Simulation summary

r²SCAN gives cubic zinc-blende AlN with 25% of the cations substituted by Sc (unstressed, disorder represented by a single Al36Sc12N48 quasirandom cell) an a-axis lattice parameter of 4.496 Å.
r²SCAN predicts that (Ga, Y)-codoped w-AlN with Ga on 8.33% and Y on 8.33% of cation sites (unstressed, disorder represented by a single Al40Ga4Y4N48 quasirandom cell) (remark: not checked against measurements) has an a-axis lattice parameter of 3.172 Å and a lattice parameter c of 5.060 Å.
In the lab, SnCuLi2 (F-43m) shows a = 6.279 Å (powder X-ray diffraction). RPBE predicts that SnCuLi2 (F-43m) has an a-axis length of 6.393 Å.
r2SCAN+rVV10 gives TiO2 (anatase, 8 f.u.) with Be on 1 of the Ti sites and F on 2 of the O sites (most stable of the configurations tested, unstressed, P1 space group, axes in the ideal anatase setting with a ≤ b) (remark: not checked against measurements) a cell length a of 3.742 Å, a b-axis length of 3.819 Å, a c of 9.453 Å, a V/f.u. of 33.77 Å^3 and a maximum lattice angle deviation from 90° of 0.6 °.
PBEsol predicts that the anatase polymorph of TiO2 with 1 O-site vacancy and substitution of 2 Ti by Ga per 8 formula units (most stable ordering identified (C2/m), optimized at zero stress, undistorted anatase axes labeled so that a ≤ b) (remark: not checked against measurements; the anatase cell is probably only metastable) has a cell length a of 3.629 Å, a b-axis length of 3.863 Å, a c of 10.027 Å, a V/f.u. of 35.07 Å^3 and a maximum lattice angle deviation from 90° of 3.8 °.
r2SCAN+rVV10 predicts that zinc blende Al0.75Sc0.25N with Ca on 6.25% of the cation sites and compensating vacancies on 2.08% of the N sites (stress-free, one quasi-random Al33Sc12Ca3N47 cell) (remark: not checked against measurements) has an a-axis lattice parameter of 4.535 Å.
PBEsol predicts that Hf-doped wurtzite Al0.75Sc0.25N with Hf on 6.25% of cation sites and charge-compensating vacancies on 2.08% of cation sites ((0001)-oriented film at -2% biaxial strain, single Al32Sc12Hf3N48 special quasirandom structure) (remark: not checked against measurements) has an a-axis lattice parameter of 3.216 Å and a lattice parameter c of 5.026 Å.
LDA predicts that Zn/Si co-doped rocksalt GaN with 12.5% Zn and 12.5% Si on the cation sites (unstressed, disorder represented by a single Ga36Zn6Si6N48 quasirandom cell) (remark: not checked against measurements) has an a-axis lattice parameter of 4.163 Å.